Experimentally, Fe3Ga (Fm-3m) at ambient pressure has an ordered moment of 1.5 μB (for Fe, 298 K, site A). We ran DFT (LDA) on D03 Fe3Ga (Fm-3m) (at 6 GPa) and found that its DOS near EF (about ±0.2 eV) is 1.065 states/eV per atom, its average Fermi velocity is 1.974 10⁵ m/s, its spin polarisation near the Fermi level is 3.57 % and its maximum spin magnetic moment on a single atom is 2.250 μB.

We ran MACE-MPA-0 (machine-learned potential) on perovskite YRuO3 (+1.6% biaxial strain parallel to (010)) and found that its average volume per atom is 11.9 Å³ per atom.

When TiGaSi (Cmcm, No. 63) (+2.4% biaxial strain parallel to (001)) is calculated with r²SCAN-L, the average volume per atom is 15.5 Å³ per atom.

When Al2Ga2SbAs3 (Pmm2) (+1.5% biaxial strain in the (001) plane) is calculated with MACE-MPA-0+D3(BJ) (machine-learned potential) (remark: without LO-TO splitting), the top zone-centre optical mode is 342 cm^-1.

When CaHe2TiF6 (Fm-3m, No. 225) is calculated with DFT (LDA), the average volume per atom is 13.3 Å³ per atom.

When LiBSiS4 (I-4, No. 82) is calculated with DFT (r2SCAN), the ΔHf is -0.86 eV atom⁻¹.

When HfMo3Se2Te6 (P3m1, No. 156) is calculated with hybrid DFT (HSE06), the DOS near EF (about ±0.4 eV) is 0.130 states/eV per atom.

When HfGeN2O (I4mm, No. 107) is calculated with HSE12, the calculated lowest direct bandgap is 2.513 eV.

We ran hybrid DFT (HSE06) on Ga3AlAs2N2 (Cmm2) and found that its DOS near EF (about ±0.2 eV) is 0.052 states/eV per atom.

When ordered Sn0.375Si0.125Ge0.5 (Pmm2, No. 25) (external pressure of 3 GPa) is calculated with DFT (r2SCAN) (remark: without LO-TO splitting), the top zone-centre optical mode is 371 cm^-1.

We ran MS1 on ZnTiF6 (Fm-3m, No. 225) and found that its ΔHf is -3.00 eV atom⁻¹.

When Rb2KPdCl4F2 (C2/m, No. 12) is calculated with vdW-DF3-opt1, the average volume per atom is 24.4 Å³ per atom.

We ran hybrid DFT (HSE06) on TiRhCu (C2/c, No. 15) and found that its average volume per atom is 13.8 Å³ per atom.

We ran PET-OMAD-S+D3(BJ) (machine-learned potential) on Cs2SeI4 (I4/mmm, No. 139) (+3% biaxial strain parallel to (001)) and found that its strain-induced change in total energy is 4.136 meV/atom and its ⟨σ∥⟩ (tension positive) is 0.443 GPa.

We ran hybrid DFT (HSE06) on NiRhAl2 (R3m, No. 160) (at the lattice parameters of NiAgAl2) (remark: without LO-TO splitting) and found that its top zone-centre optical mode is 331 cm^-1.

We ran PET-OMAD-S (machine-learned potential) on HfZr2SnC4 (P3m1, No. 156) and found that its frequency of the lowest Γ-point optical mode (negative values denote imaginary frequencies) is 57.30 cm^-1, its mean κ_lat (T = 300 K) is 27.86 W/(m K), its lattice thermal conductivity κ⊥ (normal to c) at 300 K is 35.94 W/(m K), its lattice thermal conductivity κL along c at 300 K is 11.71 W/(m K) and its directionally averaged lattice thermal conductivity at 300 K without isotope scattering is 31.34 W/(m K).

When Y2In2Se5S (Cm, No. 8) ([001] axis strained uniaxially by -4.5%) is calculated with r²SCAN+D3(BJ) (remark: without LO-TO splitting), the top zone-centre optical mode is 297 cm^-1.

We ran DFT (r2SCAN) on Ca3As2P (P-62m, No. 189) ([0001] axis strained uniaxially by +0.75%) and found that its frequency of the lowest Γ-point optical mode (negative values denote imaginary frequencies) is 92.29 cm^-1.

As measured, unstrained AgInTe2 (I-42d) has a highest zone-centre phonon of 168 cm⁻¹ (far-infrared reflectivity). When chalcopyrite AgInTe2 ([110] axis strained uniaxially by +2.25%) is calculated with DFT (PBEsol) (remark: without LO-TO splitting), the top zone-centre optical mode is 163 cm^-1.

We ran DFT (r2SCAN) on Pd2InF8 (C2/m, No. 12) ([010] axis strained uniaxially by +1%) and found that its longest In–X distance (X = first-shell neighbor) is 2.093 angstrom and its mean ε_trans is -0.352 %.

When SrAg2Se2 (I4/mmm) is calculated with DFT (LDA), the ΔHf is -0.81 eV atom⁻¹.

We ran DFT (PBEsol) on BaMn2Pb2 (Fmmm, No. 69) and found that its total magnetic moment per atom is 1.53 μB/atom.

We ran vdW-DF-cx on Na2LiSb (P63/mmc) and found that its single-crystal elastic constant C33 is 48.01 GPa, its single-crystal elastic constant C44 is 13.08 GPa, its Poisson's ratio νH in the Hill approximation is 0.187, its longitudinal wave speed cL in a polycrystal is 4.033 km/s, its aggregate shear-wave velocity VS is 2.503 km/s and its Debye temperature from elastic wave velocities is 276.3 K.

When NbRhGe (F-43m, No. 216) ([110] axis strained uniaxially by +0.5%) is calculated with DFT (PBEsol) (remark: doubtful), the direction-averaged optical dielectric constant is 22.75 and the zero-frequency electronic refractive index (directional average) is 4.770.

We ran DFT (r2SCAN) on TaNi (P4/mmm, No. 123) and found that its ΔHf is -0.13 eV atom⁻¹.

When Ta2NbGa2 (P4/mbm) (on the lattice of Ta2NbSi2) is calculated with PET-OMAD-S (machine-learned potential) (remark: without LO-TO splitting), the top zone-centre optical mode is 331 cm^-1.

When CsAuPbTe2 (Cmme, No. 67) is calculated with hybrid DFT (HSE06), the average volume per atom is 42.1 Å³ per atom.

We ran HISS on C54 RuAl2 ([010] axis strained uniaxially by -1.5%) and found that its calculated lowest direct bandgap is 1.928 eV, its strain-induced change in total energy is 3.421 meV/atom and its σ_uniaxial (tensile > 0) is -5.526 GPa.

When BaSr3Mg2Sb2As2 (Cm) is calculated with r²SCAN+SOC, the hole effective mass (harmonic mean over directions) is 0.401 m_e and the mixing energy relative to BaSr3Mg2Sb4 and BaSr3Mg2As4 in the Cm structure is -2.393 meV/atom.

When wurtzite ZnSe (P6_3mc, No. 186) (external pressure of 1 GPa) is calculated with DFT (PBEsol), the change in cell volume is -1.449 %.

We ran DFT (PBEsol) on MgGa2SiSb4 (I-42m) (remark: without LO-TO splitting) and found that its top zone-centre optical mode is 329 cm^-1.

When TiCu2Al (P4/mmm, No. 123) is calculated with DFT (r2SCAN), the unit cell dimension a is 4.013 angstrom, the c-axis lattice parameter is 3.392 angstrom, the D_calc is 6.137 g/cc and the mean nearest-neighbour (NN) spacing is 2.627 angstrom.